First-principles data

PBEsol+D3(BJ) gives delta-GaSe a calculated minimum direct band gap of 0.851 eV. When GaSe (P63mc) is measured, the band gap is 3.5 eV (film, 1 layer, 77 K, scanning tunnelling spectroscopy). DFT (r2SCAN) gives Cd substituting for Zn in AgZn4In [F-43m] (1 in 16) (remark: doubtful) an electronic density of states near the Fermi level (within about 0.4 eV) of 0.252 states/eV per atom. hybrid DFT (HSE06) predicts that the (110) surface of SrCa3Zn2 [P4mm] (7.9 Å film) (remark: doubtful) has an electronic density of states near the Fermi level (within about 0.2 eV) of 0.725 states/eV per atom. hybrid DFT (HSE06) gives a neutral Ge vacancy (site 1 of 2) in GeSiC3 [Cm] (50-atom cell) an electronic density of states near the Fermi level (within about 0.4 eV) of 0.078 states/eV per atom. r2SCAN+SOC predicts that the (11-20) face of rhombohedral CaPtAl2 intermetallic [R3m] (film thickness 10.8 Å) (remark: doubtful) has an electronic density of states near the Fermi level (within about 0.2 eV) of 0.399 states/eV per atom. PET-OMat-S (machine-learned potential) gives Ga substituting for In (4-fold site) in ScIn2S4 [Imma] (1 in 8) a substitution energy E_sub of 0.01 eV. hybrid DFT (HSE06) gives the (11-20) face of hexagonal potassium zinc phosphide (KZnP) [P63/mmc] (film thickness 6.1 Å) a mean NN distance of 2.568 Å, a vertical distance between the film's topmost and bottommost nuclei of 4.685 Å and a minimum atomic pair distance r_min of 2.205 Å. hybrid DFT (HSE06) predicts that elpasolite Rb2NaErF6 has a calculated HOMO-LUMO energy gap ΔE_HL of 6.427 eV and a largest atomic spin magnetic moment of 2.950 μ_B. r2SCAN+D3(BJ)-ATM predicts that Cu_i^0 in tetragonal ordered Ag3Ta0.5Nb0.5S4 [P-4m2] (32-atom cell, chemical potentials of the pure elements) (remark: doubtful: it includes the strain energy of another functional's geometry) has an E_form of 1.22 eV. DFT (LDA) predicts that CaMg2CdTe4 [I4/mmm] has an average volume per atom of 26.9 Å3/atom. DFT (PBEsol) predicts that the (10-10) face of hexagonal AuInBi intermetallic [P63mc] (film thickness 7.8 Å) has an electronic density of states near the Fermi level (within about 0.2 eV) of 0.446 states/eV per atom. MACE-MPA-0 (machine-learned potential) gives Vac_N^0 (site 5 of 5) in orthorhombic ordered Sc0.875In0.125N [Pmmm] (32-atom cell, chemical potentials of the pure elements) an E_form of 2.11 eV. r2SCAN+rVV10 predicts that orthorhombic molybdenum cobalt germanide (MoCoGe) [Pnma] has an average volume per atom of 13.1 Å3/atom. rMS-RPBEl gives the (11-20) surface of Ni2CuAl4 [R-3m] (4.1 Å film) a WF of 4.54 eV. r2SCAN-L predicts that Vac_Ru^0 (next to 6 Ru and 8 Ti) in monoclinic Ti5Ru8Al3 intermetallic [P2/m] (32-site supercell) has an electronic density of states near the Fermi level (within about 0.4 eV) of 0.504 states/eV per atom. SevenNet-0 (machine-learned potential) gives orthorhombic SrSO2 [Aea2] a formation energy of -1.85 eV per atom. MS-PBEl gives I_Te in tetragonal Cu2SiTe4 [I-42m] (12.5% I substitution) an electronic density of states near the Fermi level (within about 0.4 eV) of 0.577 states/eV per atom. r2SCAN+rVV10 predicts that orthorhombic TaMoSe3Te [Pmm2] has a unit-cell parameter a of 3.436 Å, a b-axis length of 13.32 Å and a c of 5.960 Å. DFT (PBEsol) gives Ge_O in alpha-Ga2O3 [R-3c] (1 out of 24) a substitution energy E_sub of 7.94 eV. DFT (r2SCAN) predicts that Vac_P^0 (site 3 of 6) in monoclinic ordered NbAs0.25P0.75 [Pm] (32-site supercell) has an average displacement of first-nearest-neighbor atoms away from the defect site of 0.032 Å and a largest displacement of a host atom of 0.071 Å. DFT (LDA) gives the (100) face of tetragonal ordered Mg0.2Zn0.8Se [I-4] (film thickness 18.0 Å) a calculated minimum direct band gap of 0.889 eV. HISS gives the (100) face of tetragonal HfTaNb intermetallic [I4mm] (film thickness 5.0 Å) a calculated energy gap of 0.00 eV. OFR2 gives CsCl-type CoSi [Pm-3m] an electronic density of states near the Fermi level (within about 0.4 eV) of 0.598 states/eV per atom, a spin polarization near the Fermi level of -56.13 % and a largest atomic spin magnetic moment of 0.745 μ_B. rMS-RPBEl predicts that the (110) surface of Ti2Fe [I4/mmm] (8.3 Å film) has an electronic density of states near the Fermi level (within about 0.2 eV) of 0.817 states/eV per atom.